When Mo3ZrN4 (P-6m2) is calculated with r2SCAN, the bulk modulus B is 323 GPa.
As measured, TaAl3 (I4/mmm) has a volume of 15.75 Å³/atom (293 K, diffraction). When D022 TaAl3 (I4/mmm) is calculated with PBE, the volume per atom is 16 Å^3/atom.
Measurements on NaCoO2 (R-3m) find a = 2.886, c = 15.587 Å (O3-type layered, 300 K, hexagonal setting, synchrotron powder XRD). We ran PBEsol on O3-sodium cobalt oxide (R-3m, #166) and found that its mass per unit volume is 5.088 g/cm³, its mean NN distance is 2.024 Å, its unit-cell parameter a is 2.889 Å, its unit-cell parameter c is 15.43 Å and its mean distance d_avg of the 6 nearest atoms from the Co site is 1.925 Å.
Experiment gives Ti2Pd (I4/mmm) a volume of 16.00 Å³/atom (diffraction). We ran LDA on C11b Ti2Pd and found that its volume per atom is 15 Å^3/atom.
When cubic Pd3Sn (Pm-3m, #221) (using the Ni3Sn cell parameters) is calculated with PBEsol, the density of states within about 0.2 eV of the Fermi energy is 0.277 states/eV per atom and the Fermi velocity averaged over the Fermi surface is 3.259 10⁵ m/s.
Measurements on Ba (Im-3m) find a shear modulus of 4.84 GPa, a Young's modulus of 12.4 GPa (BCC, 298 K), a C11 of 12.6 GPa (single crystal), a C12 of 8 GPa (single crystal), a C44 of 9.5 GPa (300 K, inelastic neutron scattering) and a Poisson's ratio of 0.276 (bcc (A2)). We ran PET-OMAD-S (machine-learned potential) on cubic barium (Im-3m, #229) and found that its G_VRH is 5.26 GPa, its Hill-averaged Young's modulus is 12.58 GPa, its C11 is 13.08 GPa, its C12 is 3.79 GPa, its C44 is 5.72 GPa and its Poisson's ratio from the Hill-averaged bulk and shear moduli is 0.196.
Experiment gives unstrained ZnSe (F-43m) a volume of 22.76 Å³/atom (diffraction). When zincblende zinc selenide ((111) plane strained biaxially by +1%) is calculated with RPBE, the volume per atom is 26 Å^3/atom.
We ran LDA on rhombohedral TiTaGe2 (R-3m, #166) and found that its calculated VBM–CBM gap is 0.0 eV.
We ran PBEsol on rhombohedral magnesium cyanamide (R-3m, #166) (remark: without LO-TO splitting) and found that its top zone-centre optical mode is 2145 1/cm.
We ran PBE on cubic Sr4SeO3 (Pm-3m, #221) and found that its ΔEf is -2.3 eV atom⁻¹.
We ran PET-OMAD-S (machine-learned potential) on half-Heusler titanium cobalt antimonide ((001) plane strained biaxially by +1.2%) and found that its E_strain is 4.227 meV per atom and its mean in-plane stress σ∥ (positive = tensile) is 3.392 GPa.
Experiment gives CdTe (F-43m) at ambient pressure a volume of 34.01 Å³/atom (diffraction). We ran PBEsol on wurtzite cadmium telluride (at p = 6 GPa) and found that its volume per atom is 31 Å^3/atom.
When NiAs-type lanthanum monoiodide is calculated with LDA, the ΔEf is -1.5 eV atom⁻¹.
We ran LDA on Mg3BPb (Pm-3m) and found that its ΔEf is 0.2 eV atom⁻¹.
When hexagonal LaCu2 (P6/mmm, #191) (uniaxial [0001] strain of +1.6%) is calculated with PBEsol, the electron-phonon resistivity at 300 K is 17 μΩ·cm.
We ran PBEsol on hexagonal HfC2 (P6/mmm, #191) and found that its mass per unit volume is 11.98 g/cm³, its mean NN distance is 2.037 Å, its unit-cell parameter a is 3.181 Å, its unit-cell parameter c is 3.201 Å and its mean distance d_avg of the 3 nearest atoms from the C site is 1.837 Å.
We ran EAM (force field) on orthorhombic PtCu2 (Immm, #71) and found that its volume per atom is 12 Å^3/atom.
We ran PBEsol on tetragonal TaMoW2 (P4/mmm, #123) and found that its mass per unit volume is 16.73 g/cm³, its mean NN distance is 2.749 Å, its unit-cell parameter a is 4.488 Å, its unit-cell parameter c is 3.177 Å and its mean distance d_avg of the 8 nearest atoms from the Mo site is 2.749 Å.
When cubic TiWTaAl (F-43m, #216) is calculated with PBE, the ΔEf is -0.1 eV atom⁻¹.
We ran PET-OMat-S (machine-learned potential) on hexagonal AgSn3 (P-6m2, #187) and found that its ΔEf is 0.0 eV atom⁻¹.
We ran PET-OMat-S (machine-learned potential) on rhombohedral TiMoVC2 (R3m, #160) and found that its bulk modulus B is 225 GPa.
In the lab, unstrained CdF2 (cubic fluorite, Fm-3m) shows a band gap of 8.0 eV. We ran GW (G0W0@PBE) on cubic cadmium fluoride ((001) plane strained biaxially by +1.5%) and found that its calculated VBM–CBM gap is 5.3 eV.
When normal spinel magnesium orthostannate is calculated with PBEsol, the volume per atom is 11 Å^3/atom.
When tetragonal In2PAs (I-42d, #122) is calculated with GFN1-xTB (tight binding), the volume per atom is 27 Å^3/atom.